Computed values

Calculations on AsKSn (space group P63mc) with DFT-PBE yield a volume per atom of 32.6 Å³/atom. As measured, it has a volume of 31.21 Å³/atom (diffraction). Calculations on Co2GaLa (space group Pmma) with DFT-PBE yield a formation energy of -0.31 eV/atom. With DFT-r2SCAN, we obtain for HgTcF6 (space group P4/m) a volume per atom of 17.9 Å³/atom. With DFT-r2SCAN, we obtain for MnO4Rh (space group Cmmm) a ρ of 6.26 g/cm3, a decomposition energy ΔEd (compound minus competing phases) of 36 meV per atom, a crystal binding energy relative to isolated atoms of 4.78 eV/atom and a density of states at the Fermi level of 0.34 per eV per atom. Calculations on MgSn2Sr3 (space group P21/m) with DFT-r2SCAN yield a net magnetization of 0.00 μB per atom. Calculations on PbMgB2O5 (space group P-1) with DFT-r2SCAN yield a net magnetization of 0.00 μB per atom. With r2SCAN+rVV10, we obtain for CsAgHg2I6 (space group P1) a volume per atom of 40.8 Å³/atom. With r2SCAN+rVV10, we obtain for As3GaLi4Mn (space group Pmmn) a net magnetization of 0.00 μB per atom. With DD-r2SCANH with spin-orbit coupling, we obtain for NaO12P3Sn4 (space group R3c) an energy by which the lowest direct gap exceeds the band gap with the DD-r2SCANH functional of 0.01 eV. With r2SCAN+D4, we obtain for YTiSi (space group P4/nmm) (no spin) a ρ of 4.46 g/cm3 and a density of states at the Fermi level of 0.97 per eV per atom. With r2SCAN+rVV10, we obtain for O7Pb2Rb4Ti3 (space group P-1) (no spin) a formation energy of -2.36 eV/atom. Calculations on CuF6Li3 (space group R3) with DFT-r2SCAN yield a ρ of 3.46 g/cm3, a decomposition energy ΔEd (compound minus competing phases) of -16 meV per atom and a crystal binding energy relative to isolated atoms of 3.99 eV/atom.